First-principles data

With SCAN, we obtain for a two-dimensional (2D) nanosheet of SnNb2S6 (tin niobium sulfide) (remark: doubtful: it includes the strain energy of another functional's geometry) an E_form of -0.84 eV per atom.
With PBE0@PBE, we obtain for a sheet of Pb2SeTe a theoretical band gap Eg of 1.83 eV.
Calculations on L12 MnNi3 (ε_biax = +1% in the (111) plane, all other strains zero) with PBE yield a density of states N(E) averaged over approximately EF ± 0.2 eV of 1.026 states/eV per atom, a spin polarisation near the Fermi level of 8.22 % and a maximum site-projected spin moment of 3.083 μB. In the lab, unstrained MnNi3 (Cu3Au type, ordered, Pm-3m) shows an ordered moment of 3.18 μB (for Mn, 298 K, neutron diffraction).
Calculations on CdHgZn2Te4 (space group R3m) with Stillinger-Weber (force field) yield a volume per atom of 31.0 A^3/atom.
Calculations on the Pt-Pb compound PtPb2 (space group P-3m1, #164) with r2SCAN+rVV10 yield a density of states N(E) averaged over approximately EF ± 0.2 eV of 0.445 states/eV per atom and an average band velocity magnitude at EF of 9.988 10⁵ m/s.
With PBEsol, we obtain for TiCoSi (titanium cobalt silicide) (space group Pnma, #62) a cell parameter a of 6.056 Å, a b of 3.675 Å, a lattice constant c of 6.812 Å, a crystallographic density Dx of 5.910 g/cm^3, an avg. NN distance rNN of 2.369 Å and a min. Co–1NN distance of 2.260 Å. When it is measured, a = 6.1 Å (powder, Guinier X-ray diffraction, on the paper's own axes).
Calculations on Al4AsSb3 (space group Amm2) with PBE+D3(BJ) yield a bulk modulus of 57 GPa.
With HSE06@PBE, we obtain for ilmenite-type MgGeO3 (space group R-3) a theoretical minimum vertical band gap of 5.810 eV. Measurements on MgGeO3 (Pbca) find an optical gap of 5.68 eV (polycrystal, 295 K, diffuse reflectance).